First-principles data

PET-MAD-S 1.6 (machine-learned potential) predicts that Sr2Mg4CuAu (space group #38) ((1+1) SL) has an isotropic shear modulus μ (Hill approximation) of 19.09 GPa, an E_VRH of 48.60 GPa, a max. Γ phonon freq. (computed cell) of 243.0 cm-1, a Hill-averaged Poisson ratio of 0.273, a vL (polycrystal) of 3.769 km s⁻¹ and a polycrystalline transverse sound velocity of 2.108 km s⁻¹.
WC predicts that cubic perovskite SrGeO3 has a computed Eg of 0.00 eV. Measurements on it find a band gap of 2.7 eV (cubic perovskite).
PET-OMat-S (machine-learned potential) predicts that AgCd5 (space group #123) has a heat of formation of -0.02 eV atom⁻¹.
DFT-PBEsol predicts that CuAgAs2S2 (space group #26) ((1+1) SL) has a heat of formation of -0.11 eV atom⁻¹.